## p-chloranil (C6Cl4O2), ε_biax = +3% in the (001) plane
HSE06+D3 results
volume: 18.3 Å^3/atom
measured: unstrained C6Cl4O2 (P21/c): volume = 16.71 Å³/atom (123 K, diffraction)

## CoAg2CuIn2 (P3m1)
r2SCAN meta-GGA results
density of electronic states g(E) within roughly 0.2 eV on either side of the Fermi level: 0.285 states/eV per atom
spin polarization ratio near the Fermi energy: -19.77 %
largest local magnetic moment (spin contribution): 1.859 μB

## Ge2Si (I4/mmm), starting from the MoSi2-type structure
GFN1-xTB (tight binding) results
density of electronic states g(E) within roughly 0.2 eV on either side of the Fermi level: 0.446 states/eV per atom
mean magnitude of the group velocity on the Fermi surface: 9.268 10⁵ m/s

## CaCdPH (P6_3mc)
AK13 results
average electron effective mass: 0.56 mₑ

## La4Al3 (R-3)
PET-OMAD-S (machine-learned potential) results
lowest zone-center optical phonon frequency (negative if imaginary): -26.92 cm-1

## NiAs-type ScTe
DFT (PBEsol) results
density of electronic states g(E) within roughly 0.2 eV on either side of the Fermi level: 0.800 states/eV per atom

## Pd3Au2Ga2 (C2/m), -3% uniaxial strain along [001]
DFT (PBEsol) results
remark: doubtful: the cells may differ in a second way, such as a distortion that only some of them made, so their differences needn't come from the stated change
volume: 15.6 Å^3/atom

## PdCo4 (C2/m)
SevenNet-l3i5 (machine-learned potential) results
lowest zone-center optical phonon frequency (negative if imaginary): 109.9 cm-1

## LuIn2BiTe4 (P2/m)
N12 results
K0: 31 GPa

## Fe3PtPd2Ni2 (Amm2), ε_biax = -1% in the (010) plane
DFT (PBEsol) results
density of electronic states g(E) within roughly 0.2 eV on either side of the Fermi level: 0.794 states/eV per atom
spin polarization ratio near the Fermi energy: -60.17 %
largest local magnetic moment (spin contribution): 2.963 μB

## Mg2LuBiO6 (R3)
r2SCAN meta-GGA results
volume: 12.0 Å^3/atom

## Ca2Ti2SnO8 (C2/m), -3% strain applied along the [001] axis
r2SCAN+D3(BJ)-ATM results
energy difference ΔE with respect to the unstrained lattice: 7.105 meV/atom
uniaxial tensile stress (negative in compression): -5.788 GPa

## Ta2Ir5RuGe4 (I4/mmm)
mBEEF results
theoretical VBM–CBM gap: 0.00 eV

## Ca2Ti2As2OCl2 (I4/mmm), +1.5% biaxial strain in (001), no Poisson relaxation
r2SCAN meta-GGA results
density of electronic states g(E) within roughly 0.2 eV on either side of the Fermi level: 0.238 states/eV per atom
spin polarization ratio near the Fermi energy: 61.36 %
largest local magnetic moment (spin contribution): 0.705 μB

## C4H6N2Te2Ge (Pmmn)
CAM-B3LYP+SOC results
theoretical VBM–CBM gap: 6.24 eV

## Y2CoNi4Si3 (P-4m2), +1% strain applied along the [100] axis
SOGGA results
density of electronic states g(E) within roughly 0.2 eV on either side of the Fermi level: 0.816 states/eV per atom
spin polarization ratio near the Fermi energy: -20.75 %
largest local magnetic moment (spin contribution): 1.531 μB
energy difference ΔE with respect to the unstrained lattice: 0.650 meV/atom
uniaxial tensile stress (negative in compression): 1.658 GPa

## Sc4RuNi2Zn (R-3m)
SevenNet-0 (machine-learned potential) results
enthalpy of formation: -0.52 eV per atom

## TiNBr (R-3m), +0.75% biaxial strain in the (0001) plane
PET-OMat-S+D3(BJ) (machine-learned potential) results
energy difference ΔE with respect to the unstrained lattice: 1.148 meV/atom
average of the two in-plane principal stresses (tension taken as positive): 1.500 GPa

## UCu2P2O10 (C2/m)
HISS results
remark: doubtful
average electron effective mass: 2.92 mₑ

## HfV2N3 (P2_1/m)
MACE-MPA-0 (machine-learned potential) results
K0: 198 GPa

## SnTeSe4 (C2/m)
DFT-LDA results
remark: doubtful: it relaxed to a cell whose proportions differ from the given one's by over 8%
volume: 24.7 Å^3/atom

## MgSn2PbTe4 (P2/m)
PET-MAD-S 1.6 (machine-learned potential) results
volume: 31.8 Å^3/atom

## In3GaAs4 (I4/mmm), +0.8% biaxial strain in the (001) plane
DFT (PBEsol) results
density of electronic states g(E) within roughly 0.2 eV on either side of the Fermi level: 0.552 states/eV per atom
energy difference ΔE with respect to the unstrained lattice: 1.462 meV/atom
average of the two in-plane principal stresses (tension taken as positive): 1.351 GPa

## Sb2TeSe2 (C2/m)
HSEsol results
theoretical minimum direct band gap: 0.263 eV

## Hf2SnS4Se2 (P3m1), P = 1 GPa
OFR2 results
average electron effective mass: 0.48 mₑ

## GaAl3N2P2 (P3m1)
DFT (PBEsol) results
lowest zone-center optical phonon frequency (negative if imaginary): 72.92 cm-1

## La3Mn2N3P2 (I4/mmm)
HISS results
theoretical VBM–CBM gap: 0.00 eV

## RuO2 (P42/mnm), -3% biaxial strain in the (001) plane
optB88-vdW results
theoretical VBM–CBM gap: 0.00 eV
measured: unstrained RuO2 (rutile, P42/mnm): band gap = 0 eV (metallic, no gap)

## MgAu5Ag2 (I4/mmm), ε_biax = -1.5% in the (100) plane
PET-OMAD-S (machine-learned potential) results
volume: 16.6 Å^3/atom

## MgLaNO (Pca2_1)
r2SCAN meta-GGA results
polycrystalline transverse sound velocity: 2.877 km/s
elastic Debye temperature θD: 383.3 K

## LaVS4 (I4_1/a)
PBEsol0 results
theoretical VBM–CBM gap: 2.24 eV

## Ir3Al (I4/mcm), P = 5 GPa
r2SCAN meta-GGA results
density of electronic states g(E) within roughly 0.2 eV on either side of the Fermi level: 0.669 states/eV per atom